{"compound": "Nb6CN5", "space_group": "P-3m1", "method": "PET-OMat-S (machine-learned potential)", "elastic modulus C44 [GPa]": 169.3, "Voigt-Reuss-Hill Poisson ratio ν_VRH": 0.314, "longitudinal sound speed in the polycrystalline material [km/s]": 7.412, "transverse sound velocity vt of the polycrystalline aggregate [km/s]": 3.861, "elastic-constant Debye temperature TD [K]": 575.3}
{"compound": "TiNbMoAl", "space_group": "P4mm", "method": "HSE06", "bulk modulus K [GPa]": 167}
{"compound": "BaSr2NbSn2O9", "space_group": "P3m1", "method": "HSE06", "average volume per atom [Å³/atom]": 14.0}
{"compound": "AlGa2PAs2", "space_group": "I-4m2", "system": "+1% uniaxial strain along [100]", "method": "r2SCAN", "remark": "without LO-TO splitting", "top zone-centre optical mode [cm-1]": 392}
{"compound": "Pb2Ti3O8", "space_group": "C2/m", "method": "r2SCAN", "static k value": 60.8}
{"compound": "B2 CoSi", "method": "HSE06", "remark": "without LO-TO splitting", "top zone-centre optical mode [cm-1]": 279, "lab value": "CoSi (P213): highest zone-centre phonon 420 cm⁻¹ (single crystal, infrared reflectivity)"}
{"compound": "InGa2AsSb2", "space_group": "P3m1", "system": "-2.4% biaxial strain in the (0001) plane", "method": "HSE06", "N(E) within ~0.2 eV of EF [states/eV per atom]": 0.039}
{"compound": "AlP", "space_group": "P42/mnm", "system": "-1.5% uniaxial strain along [001]", "method": "evGW@r²SCAN", "calculated direct band gap [eV]": 3.147, "lab value": "unstrained AlP (cubic, F-43m): smallest direct gap 3.6 eV (4.2 K, at Γ point)"}
{"compound": "Nb2VZn", "space_group": "P4/mmm", "method": "r2SCAN", "average volume per atom [Å³/atom]": 15.8}
{"compound": "MgInAlSe4", "space_group": "I-4", "system": "+1% biaxial strain in the (110) plane", "method": "HSE06", "calculated E_gap [eV]": 2.79}
{"compound": "zinc-blende MgTe", "method": "HSE06", "calculated E_gap [eV]": 3.26, "lab value": "band gap 3.6 eV"}
{"compound": "RbSnInBr6", "space_group": "P312", "method": "vdW-DF-cx", "average volume per atom [Å³/atom]": 37.8}